{"formula": "paraelectric NbLiO3", "xc": "DFT (PBEsol)", "a-axis lattice constant [angstrom]": 5.183, "c [angstrom]": 13.65, "density [g/cc]": 4.638, "mean distance to the closest neighbouring atom [angstrom]": 1.970, "d_min(Nb–any atom) [angstrom]": 1.981, "experimental value": "a = 5.138, c = 13.499 Å (diffraction); NbLiO3 (trigonal, R3c): density = 4.64 g/cm³ (X-ray density)"}
{"formula": "tetragonal PbGe4S5", "sg": "I4/mmm", "xc": "DFT (PBE)", "remark": "doubtful: so small a gap may close between the k-points", "theoretical band gap Eg [eV]": 0.09}